Crystal	Symmetry	Case	Theory	Remark	Result	expt.
scheelite-type HfSiO4	I41/a	(001) surface, 7.9 Å film	CHGNet 0.3.0 (machine-learned potential)	-	specific surface energy 0.7 J/m^2	-
ordered Mg0.75Cd0.125Zn0.125O	P2/m, No. 10	-	PBEsol	-	average electronic part of the relative permittivity 3.733; long-wavelength index of refraction (isotropic average) 1.932	-
fcc Ag (111) surface	-	film thickness 12.0 Å	SCC-DFTB (tight binding)	-	specific surface energy 1.1 J/m^2	Ag (Fm-3m): mean surface energy = 1.14 J/m² (crystal-vapor)
ordered Cd0.75Zn0.25Te0.75Se0.25	Amm2, No. 38	-	r2SCAN	-	V/N 32 Å3/atom	-
Bi2Te3	R-3m, No. 166	two-dimensional crystal, 1L	LDA	-	CBM depth below vacuum 4.6 eV	Bi2Te3 (R-3m): electron affinity = 5.2 eV
ordered MgS0.5Te0.25Se0.25	Pm, No. 6	-	PET-MAD-S 1.6+D3(BJ) (machine-learned potential)	-	V/N 26 Å3/atom	-
Cd3Se2Te	P3m1, No. 156	point defect As_Te, 1 out of 4	PBEsol	doubtful: the moment doesn't fit the electron count, so bands are partly filled on this k-mesh	net spin magnetic moment per cell 0.555 Bohr magnetons; largest on-site spin moment 0.108 Bohr magnetons	-
BiSbSe4Sn	R3m, No. 160	-	r2SCAN+rVV10	doubtful: the gap is so narrow that the bands may be inverted	mh* (harmonic average over directions) 0.170 mₑ	-
ordered Zr0.5Ti0.5C	R-3m, No. 166	-	PBEsol	-	lattice constant a 3.181 angstrom; cell parameter along the c axis 15.49 angstrom; mass density 5.985 g/cc; average nearest-neighbor distance 2.222 angstrom; smallest interatomic separation 2.199 angstrom	-
w-BN (10-10) surface	P63mc, No. 186	film thickness 11.0 Å	PBE	doubtful: it includes the strain energy of another functional's geometry	specific surface energy 2.0 J/m^2	-
CInNb2 MAX phase	P63/mmc, No. 194	point defect B_C, 1 out of 8	r2SCAN	-	D(E) averaged from about 0.4 eV below to about 0.4 eV above EF 0.418 states/eV per atom	-
ordered InAl0.5Ga0.5O3	R3, No. 146	point defect In_Al[0], periodic cell with 40 atoms	PBE	-	average displacement of first-nearest-neighbor atoms away from the defect site 0.172 angstrom; largest atomic shift in the host crystal 0.226 angstrom	-
orthorhombic SeSn	Pnma, No. 62	two-dimensional crystal, layer count 2	HSE06	-	calculated E_gap 1.3 eV	SeSn (alpha phase monolayer, staggered black-phosphorus type, Pnma): band gap = 2.12 eV (monolayer, film, 4.2 K, scanning tunneling spectroscopy)
C49 Si2Ti	-	point defect Sb_Si (12-fold site), doped with 12.5% antimony	r2SCAN	-	lattice constant a 3.588 angstrom; lattice parameter b 14.07 angstrom; cell parameter along the c axis 3.625 angstrom; average bond length at the dopant site (12 nearest neighbors) 2.907 angstrom; volumetric strain based on volume per atom 7.469 %	-
N2ScTi	P4/mmm, No. 123	-	LDA	-	V/N 10 Å3/atom	-
ordered ZnTe0.5Se0.5	P-4m2, No. 115	point defect Cl_Se, 1 out of 8	PBEsol	-	lattice constant a 4.177 angstrom; cell parameter along the c axis 5.816 angstrom; average bond length at the dopant site (4 nearest neighbors) 2.628 angstrom; volumetric strain based on volume per atom 1.201 %	-
L10 FeNi (110) surface	P4/mmm, No. 123	film thickness 10.7 Å	rVV10	-	largest on-site spin moment 2.881 Bohr magnetons	-
MgCd2SeTe2	P3m1	-	PBE	-	K0 37 GPa	-
Pb4Se5Sn (100) surface	I4/mmm, No. 139	film thickness 6.4 Å	MACE-MPA-0 (machine-learned potential)	-	specific surface energy 0.4 J/m^2	-
InN2Y (110) surface	P4/mmm, No. 123	film thickness 4.8 Å	PBE	-	E_vac − EF 3.6 eV	-
L12 Co3Ta	Pm-3m, No. 221	point defect Nb_Ta, 1 out of 8	PBE	doubtful: it includes the strain energy of another functional's geometry	substitutional energy 0.2 eV	-
AlB2-type ZrB2	P6/mmm	-	r2SCAN	-	lattice constant a 3.167 angstrom; cell parameter along the c axis 3.552 angstrom	a = 3.17 Å (AlB2 type)
HfO2	P-3m1, No. 164	point defect F_O, 1 out of 18	PBE+D3(BJ)	-	substitutional energy 1.7 eV	-
ordered BiSbSe1.5Te1.5 (010) surface	C2/m, No. 12	film thickness 6.3 Å	MACE-MPA-0 (machine-learned potential)	-	specific surface energy 0.4 J/m^2	-